Simulation summary

## Ge9C in Imm2
GFN1-xTB (tight binding) results
remark: without LO-TO splitting
highest-frequency Γ mode without LO–TO splitting: 478 cm^-1

## cubic BaZrO3 in Pm-3m
HSE06 results
theoretical lowest direct bandgap: 4.919 eV
lab value: smallest direct gap 4.89 eV (cubic perovskite, UV-visible transmittance)

## TaO2 in Pa-3
MACE-MPA-0 (machine-learned potential) results
bulk modulus B0: 292 GPa

## TaWS4, atomically thin sheet, in the unit cell of TaWSe4
PBE results
mean density of states in a window of roughly ±0.2 eV centred on EF: 0.370 states/eV per atom

## TiWO5 in I4mm
PBE results
formation energy per atom: -2.42 eV per atom

## AuSn8Sb in C222, -0.75% biaxial strain in the (010) plane
PBEsol results
mean density of states in a window of roughly ±0.2 eV centred on EF: 0.466 states/eV per atom

## WSnS2Te2 in P-6m2, at 6 GPa
PBE+D3(BJ) results
a: 3.135 Å
length of lattice vector c: 14.64 Å
density ρ: 8.287 g cm⁻³
nearest-neighbor distance averaged over all atoms: 2.767 Å
average nearest-neighbor distance at the 6-coordinate Sn site: 3.135 Å

## L12 FePt3 in Pm-3m
PBEsol results
remark: not the ground state
magnetization M: 1.07 Bohr magnetons per atom
lab value: Fe0.25Pt0.75 (alloy, Fm-3m): saturation moment per atom 0.94 μB (4.2 K, magnetization)

## La2Cu2Ag in P4/mbm
PBE+D3 results
lowest zone-centre optic mode frequency (negative when imaginary): 35.63 cm^-1

## K2NaGaP2 in Ibam
PBE+D4 results
remark: doubtful
reciprocal of the direction-averaged inverse hole effective mass: 0.523 m0

## In3P2As in P3m1
PBEsol results
theoretical bandgap: 0.00 eV

## Ba2ZrTiO6 in Fm-3m, at 15 GPa
revPBE results
theoretical bandgap: 2.56 eV
lab value: Ba2ZrTiO6 (alloy, Pm-3m) at ambient pressure: band gap 3.3 eV (diffuse reflectance)

## Zr5AgSb3 in P63/mcm, uniaxial [11-20] strain of +1.6%
PET-OMat-S (machine-learned potential) results
average volume per atom: 21.8 Å³ per atom

## AlBNAs in P-6m2
PBE+D3(BJ) results
effective mass of electrons: 0.25 m0

## In2GaN3 in Cm
LDA results
remark: doubtful: it includes the strain energy of another functional's geometry
formation energy per atom: -0.31 eV per atom

## CSi2 in C2/m
r2SCAN results
DOS(EF): 0.184 states/eV per atom

## elpasolite Cs2LiLaCl6 in Fm-3m, +2.25% shear strain between [001] and [110]
PBEsol results
ε∞ (isotropic average): 3.025
zero-frequency electronic refractive index (directional average): 1.739
lowest zone-centre optic mode frequency (negative when imaginary): 10.94 cm^-1

## AlB2-type tungsten diboride in P6/mmm
PBE results
mean density of states in a window of roughly ±0.2 eV centred on EF: 0.469 states/eV per atom
Fermi-surface average of vF: 7.230 10⁵ m/s

## Ge3SiO8 in Cmmm, biaxially strained by +1% in the (100) plane
PET-OMat-S (machine-learned potential) results
average volume per atom: 9.5 Å³ per atom

## Pb2LaTaO6 in R-3, in the unit cell of Ba2LaTaO6
PW91 results
theoretical bandgap: 2.77 eV

## BaCa2Sb2 in Cmc21
PBEsol results
formation energy per atom: -1.04 eV per atom

## TaN in P63/mmc, -1.5% biaxial strain in the (11-20) plane
LDA results
mean density of states in a window of roughly ±0.2 eV centred on EF: 0.167 states/eV per atom
Fermi-surface average of vF: 4.518 10⁵ m/s

## Ni2N2O7 in C2/m
PBE+U results
average volume per atom: 9.5 Å³ per atom

## W3Ge2Si4 in Cm, at 8 GPa
PBEsol results
mean density of states in a window of roughly ±0.2 eV centred on EF: 0.107 states/eV per atom

## InB5N3P3 in Amm2
r2SCAN+D3(BJ) results
formation energy per atom: 0.02 eV per atom

## NaCl-type barium monotelluride, uniaxial [001] strain of +1.2%
PBE results
static dielectric constant κ: 13.5

## Li2Mg2CS in P4mm
PBEsol results
average volume per atom: 15.7 Å³ per atom

## NaCoCl3 in Cmcm, (001) plane strained biaxially by +1.6%, remaining dimensions unchanged
MACE-MPA-0 (machine-learned potential) results
ΔE vs. the undeformed cell: 2.555 meV atom⁻¹
average in-plane stress (σxx + σyy)/2 (tensile > 0): 1.145 GPa

## Zn2TiMnO6 in P4/mmm
PBE results
magnetization M: 0.31 Bohr magnetons per atom

## As2S3, sheet
PBEsol results
ionization energy: 5.78 eV

## alpha-PbO2-type silicon(IV) oxide
PBE results
theoretical bandgap: 5.41 eV
lab value: SiO2 (amorphous, fused silica): band gap 9.0 eV (298 K)

## Ta3Ni4 in R-3
PET-OMat-S (machine-learned potential) results
arithmetic mean of the Voigt and Reuss shear moduli: 51.55 GPa
E_VRH: 142.9 GPa
elastic constant C11: 275.1 GPa
elastic constant C12: 199.8 GPa
elastic constant C13: 152.9 GPa
elastic constant C33: 325.4 GPa